First-principles data

According to PBEsol, ruthenia (RuO$_{2}$) (P4$_{2}$/mnm, no. 136) (+3% biaxial strain in the (110) plane) has an average volume per atom of 10.7 Å3/atom. When unstrained RuO2 (P42/mnm) is measured, the volume is 10.46 Å³/atom (diffraction).
According to LDA, lithium hexafluoroniobate (LiNbF$_{6}$) (Fm$\bar{3}$m, no. 225) has a bulk modulus B$_{0}$ of 47 GPa.
According to TASK, KNaO$_{6}$At$_{2}$ (R3, no. 146) has a CBM effective mass of 0.42 m_e.
According to N12, PdIn$_{3}$Zn$_{4}$ (P4/mmm, no. 123) has a mean density of states in a window of roughly ±0.2 eV centred on E$_{F}$ of 0.335 states/eV per atom.
According to LDA, CdAg$_{5}$ (F$\bar{4}$3m, no. 216) has a calculated band-gap energy of 0.00 eV.
At the HSEsol level, ordered Ca$_{5}$Mg$_{0.5}$Cd$_{0.5}$ (I4/mmm, no. 139) shows a mean density of states in a window of roughly ±0.4 eV centred on E$_{F}$ of 0.769 states/eV per atom and a highest Gamma-point phonon wavenumber of the calculated cell of 204.8 cm-1.
According to PET-OMat-S+D3(BJ) (machine-learned potential), Ba$_{2}$TlInSb$_{2}$ (Cm, no. 8) has an isotropic aggregate V$_{S}$ of 1.589 km/s and a Debye characteristic temperature from elastic data of 157.2 K.
According to HSE06+D3(BJ), VF$_{2}$Cl$_{2}$ (P2/c, no. 13) (at 4.5 GPa) has an average volume per atom of 15.8 Å3/atom.